Computed values

| compound | symmetry | system | lab value | theory | remark | calculated bandgap [eV] |
|---|---|---|---|---|---|---|
| β-cadmium tellurite | - | - | CdTeO3 (phase not stated): band gap 3.9 eV (direct) | r2SCAN+rVV10, corrected for spin-orbit coupling | - | 3.02 |
| Ba2V2Te2O11 | #11 | on the r2SCAN structure | - | B3LYP | - | 4.93 |
| CABB (Cs2AgBiBr6) | #225 | - | band gap 1.95 eV (double perovskite) | r2SCAN+D4 | - | 1.65 |
| Bi12GeO20 | #197 | on the r2SCAN structure | band gap 3.25 eV (optical) | evGW0 | - | 3.92 |
| Dy2O3 | Ia-3 | on the r2SCAN structure | band gap 4.8 eV | G0W0@r2SCAN | 4f levels left out | 6.07 |
| K2AgVS4 | #70 | on the r2SCAN+rVV10 structure | - | HSE06 with spin-orbit coupling | - | 2.32 |
| CsHoZnTe3 | #63 | on the r2SCAN+rVV10 structure | band gap 2.12 eV (orthorhombic, approximate) | PBE0 | 4f levels left out | 2.72 |
| perovskite YTiO3 | Pnma | - | band gap 1.0 eV (perovskite, Mott insulator) | PBE+D3 | - | 0.00 |
| antifluorite dimagnesium plumbide | - | - | - | r2SCAN+rVV10, corrected for spin-orbit coupling | - | 0.00 |
| dilead trioxide (Pb2O3) | #14 | on the r2SCAN structure | - | QSGW with the vertex | - | 2.53 |
| dysprosium sesquisulfide (Dy2S3) | #62 | - | band gap 1.77 eV (orthorhombic) | revTPSS | 4f levels left out | 0.70 |
| Li2In2SiSe6 | #9 | on the r2SCAN+rVV10 structure | band gap 2.54 eV (powder) | B3LYP | - | 2.79 |